{"formula": "VTi2ZrN4", "sg": "P2/m", "xc": "DFT-PBEsol", "volume [Å3/atom]": 10}
{"formula": "Ti₃PtSi₄", "sg": "Pm, no. 6", "case": "biaxial ε∥ = -1.6%, (001) plane", "xc": "MACE-MPA-0 (machine-learned potential)", "volume [Å3/atom]": 15}
{"formula": "Sr₂ZrVS₆", "sg": "P3̄m1, no. 164", "xc": "SevenNet-0 (machine-learned potential)", "volume [Å3/atom]": 24}
{"formula": "Nb₄ZrCN₄", "sg": "R3m, no. 160", "case": "at 7.5 GPa", "xc": "DFT-r2SCAN", "volume [Å3/atom]": 11}
{"formula": "PdNiGeSi", "sg": "Pmn2₁, no. 31", "xc": "TPSS", "volume [Å3/atom]": 14}
{"formula": "ZrTiO₄", "sg": "P4̄m2, no. 115", "case": "at 20 GPa", "xc": "PET-OMAD-S+D3(BJ) (machine-learned potential)", "volume [Å3/atom]": 9}
{"formula": "TaNb₃P₄", "sg": "C2, no. 5", "case": "+2% axial strain in the [100] direction", "xc": "PET-OMAD-S (machine-learned potential)", "volume [Å3/atom]": 16}
{"formula": "Ti₂Ni", "sg": "Fd3̄m, no. 227", "case": "at 3 GPa", "experimental value": "Ti2Ni (Fd-3m) at ambient pressure: volume 14.94 Å³/atom (diffraction)", "xc": "PET-MAD-S 1.6 (machine-learned potential)", "volume [Å3/atom]": 14}
{"formula": "YSc₂InN₄", "sg": "P2/m, no. 10", "xc": "DFT-PBE", "volume [Å3/atom]": 13}
{"formula": "FeCoPtNi", "sg": "Pmmm, no. 47", "case": "biaxial ε∥ = +0.8%, (010) plane", "xc": "DFT-PBEsol", "volume [Å3/atom]": 12}
{"formula": "Ba₂YCu₅S₆", "sg": "C2/m, no. 12", "case": "biaxial ε∥ = -0.75%, (100) plane", "xc": "MACE-MPA-0 (machine-learned potential)", "volume [Å3/atom]": 21}
{"formula": "Fe₂CoPt₅Ni₂", "sg": "P4mm, no. 99", "xc": "DFT-PBE", "volume [Å3/atom]": 14}
{"formula": "InAlN₂", "sg": "P3m1, no. 156", "case": "at 6 GPa", "xc": "DFT-r2SCAN", "volume [Å3/atom]": 13}
{"formula": "SnSi3O8", "sg": "Immm", "case": "-1% biaxial strain in the (001) plane", "xc": "rigid-ion Morse (force field)", "volume [Å3/atom]": 9}
{"formula": "Ti₂CN", "sg": "C2/m, no. 12", "case": "ordered, space group R3̄m", "xc": "DFT-PBEsol", "volume [Å3/atom]": 10}
{"formula": "BaSnF₆", "sg": "R3̄, no. 148", "case": "biaxial ε∥ = -0.75%, (0001) plane", "xc": "DFT-r2SCAN", "volume [Å3/atom]": 14}